{"formula": "Nb2Se3Te", "sg": "P3m1, trigonal", "case": "+1% biaxial strain in the (0001) plane", "xc": "PBE+D3(BJ)", "lattice constant a [Å]": 3.507, "lattice constant c [Å]": 12.36}
{"formula": "Mo2W3", "sg": "C2/m, monoclinic", "xc": "LDA", "lattice constant a [Å]": 12.93, "lattice constant b [Å]": 4.429, "lattice constant c [Å]": 2.709, "density [g/cm³]": 16.07, "mean distance to the nearest neighbour [Å]": 2.709, "β of the conventional cell [°]": 97.99}
{"formula": "LiPdGaCl6", "sg": "P-31c", "case": "Co substituting for Ga, 1 in 4", "xc": "PBEsol", "lattice constant a [Å]": 6.037, "lattice constant c [Å]": 10.91, "mean distance from the doped site to its 6 nearest neighbours [Å]": 2.256, "change in volume per atom [%]": -1.977}
{"formula": "ZnMgSe2", "sg": "R3m, rhombohedral", "case": "(11-20) facet, t_film = 8.1 Å", "xc": "PBEsol", "remark": "doubtful: it includes the strain energy of another functional's geometry", "surface energy [J/m²]": 0.43}
{"formula": "AlAg", "sg": "P-3m1, trigonal", "xc": "EAM (force field)", "remark": "doubtful: it relaxed to a cell whose proportions differ from the given one's by over 8%", "volume [Å³ per atom]": 17.0, "lab value": "AlAg (R-3m): volume = 17.18 Å³/atom (diffraction)"}
{"formula": "ZrHf3Te3S2Se3", "sg": "Cm, monoclinic", "xc": "r2SCAN+D3(BJ)", "energy of mixing from Hf3ZrS5Se3 and Hf3ZrTe5Se3 in the Cm structure [meV/atom]": 4.958}
{"formula": "TiRuO4", "sg": "Cmmm", "case": "(010) surface, 10.0 Å film", "xc": "PBE", "density of states within about 0.2 eV of the Fermi level [states/eV per atom]": 0.479, "spin polarisation near the Fermi level [%]": -21.12, "largest spin moment on one atom [μB]": 0.846}
{"formula": "WSnO5", "sg": "Pmc2_1, orthorhombic", "xc": "PBEsol", "volume [Å³ per atom]": 13.1}
{"formula": "EuGe2-type calcium disilicide", "case": "(11-20) facet, t_film = 15.5 Å", "xc": "PBEsol", "work function [eV]": 3.97}
{"formula": "Sb4Se3Te3", "case": "Bi replacing Se (site 3 of 3) in a sheet, substitution level 1/6", "xc": "SCAN", "remark": "doubtful: it includes the strain energy of another functional's geometry", "substitution energy [eV]": 1.30}
{"formula": "AlInCdO4", "sg": "R3m, rhombohedral", "case": "(11-20) facet, t_film = 6.7 Å", "xc": "WC", "ionization energy [eV]": 6.08}
{"formula": "TaMoN2", "sg": "P63/mmc", "case": "neutral Ta vacancy, 32-atom cell", "xc": "r2SCAN", "density of states within about 0.4 eV of the Fermi level [states/eV per atom]": 0.316}
{"formula": "Sc3GaBAl3N8", "sg": "Pm, monoclinic", "xc": "HSE06", "computed band gap [eV]": 3.38}
{"formula": "HfO2 (hafnia)", "case": "film with its surfaces parallel to the (001) planes, film thickness ~10 Å", "xc": "HSE06@PBE", "electron affinity [eV]": 1.64}
{"formula": "Pb2SSe", "sg": "P3m1, trigonal", "xc": "PET-OMat-S (machine-learned potential)", "volume [Å³ per atom]": 35.2}
{"formula": "Sn2CuCo", "sg": "P-3m1, trigonal", "case": "(10-10) facet, t_film = 10.3 Å", "xc": "RPBE", "remark": "doubtful: it includes the strain energy of another functional's geometry", "surface energy [J/m²]": 1.04}
{"formula": "rock-salt lutetium monosulfide", "xc": "PBE+D3(BJ)", "formation energy [eV per atom]": -2.08, "lab value": "formation enthalpy = -416.6 kJ/mol (powder, 298 K, Knudsen effusion mass spectrometry with Gibbs-Duhem integration)"}
{"formula": "NiPdCoFe3", "sg": "Amm2, orthorhombic", "xc": "EAM (force field)", "bulk modulus [GPa]": 146}
{"formula": "Al2NiCo", "sg": "P4/mmm, tetragonal", "case": "(110) facet, t_film = 8.2 Å", "xc": "PBE", "surface energy [J/m²]": 1.75}
{"formula": "V2H", "sg": "I41/amd", "xc": "PBEsol", "lattice constant a [Å]": 5.811, "lattice constant c [Å]": 6.619, "lab value": "a = 6.001, c = 6.619 Å (β1, tetragonal)"}
{"formula": "PtPd3Se8", "sg": "R-3, rhombohedral", "xc": "PBE", "remark": "doubtful: it includes the strain energy of another functional's geometry", "energy of mixing from PdSe2 and PtSe2 in the Pa-3 structure [meV/atom]": 4.001}
{"formula": "MnCo2Ni", "sg": "Pmm2", "case": "(110) surface, 8.2 Å film", "xc": "MEAM (force field)", "surface energy [J/m²]": 1.65}
{"formula": "Si6C5Ge", "sg": "P1, triclinic", "case": "B replacing C (site 3 of 5), substitution level 1/10", "xc": "PBEsol", "density of states within about 0.4 eV of the Fermi level [states/eV per atom]": 0.049}
{"formula": "Al6As4SbP", "sg": "Cm, monoclinic", "xc": "HSE06@PBE", "computed band gap [eV]": 1.91}